Calculated properties

Crystal; Space group; Case; Method; Remark; Result; experimental value
Pt2Al9; P21/c; +2.25% biaxial strain in the (001) plane, other dimensions held; DFT (PBEsol); -; "electronic density of states near the Fermi level (within about 0.4 eV) 0.288 states/eV per atom; mean in-plane stress (negative in compression) 5.962 GPa"; -
Ta₄NbC₅; I4/mmm; -; DFT (PBE); -; formation enthalpy -0.6 eV/atom; -
ZrNBr; -; sheet, +1% biaxial strain in its plane; HSE06@PBE; -; calculated Eg 3.0 eV; -
ReNbS2Te2; -; sheet; DFT (PBE); doubtful; EA 3.4 eV; -
Al₂AsSb; P4̄m2; +1% strain applied along the [110] axis; DFT (PBEsol); -; mean strain normal to the load axis -0.328 %; -
GaAlSbBi; P3m1; under biaxial strain of -0.75% in the (0001) plane; DFT (PBE); -; lowest zone-center optical phonon frequency (negative if imaginary) 31.91 cm-1; -
Ag₆GaSn; Pmm2; under biaxial strain of -1.5% in the (001) plane; DFT (LDA); -; electronic density of states near the Fermi level (within about 0.2 eV) 0.253 states/eV per atom; -
Ge₃Si₅; Pmm2; under biaxial strain of +1% in the (001) plane; GFN1-xTB (tight binding); without LO-TO splitting; highest-frequency Γ mode without LO–TO splitting 432 cm-1; -
CrTaO₃F₂; Cmcm; -; PBE+U; -; maximum spin magnetic moment on a single atom 2.900 μB; -
rhombohedral LaAlO₃; -; using the DyAlO₃ cell parameters; DFT (r2SCAN); -; calculated Eg 4.4 eV; unstrained LaAlO3 (R-3c): band gap 5.6 eV (single crystal, optical measurement)
HfSSe; P2/m; under biaxial strain of +3% in the (100) plane; PBE+D3(BJ); -; calculated smallest direct gap 0.728 eV; -
CsCl-type TiCu; -; starting from the P4/mmm structure; DFT (PBEsol); doubtful: it includes the strain energy of another functional's geometry; E − E(CuPt-type) -143.8 meV per atom; -
MnFePt₃Ni₃; P4mm; -; DFT (PBE); -; V/N 13 Å³/atom; -
AlBAs₂; P6̄m2; -; PBE+D3(BJ); -; V/N 21 Å³/atom; -
Al3As2Sb; P3m1; -1.5% biaxial strain in the (11-20) plane; PBE+D3; -; "strain-induced change in total energy 4.764 meV per atom; mean in-plane stress (negative in compression) -2.022 GPa"; -
HfTiNbN₃; P3m1; under biaxial strain of -0.8% in the (0001) plane; optB88-vdW; -; "electronic density of states near the Fermi level (within about 0.2 eV) 0.415 states/eV per atom; strain-induced change in total energy 1.921 meV per atom; mean in-plane stress (negative in compression) -3.517 GPa"; -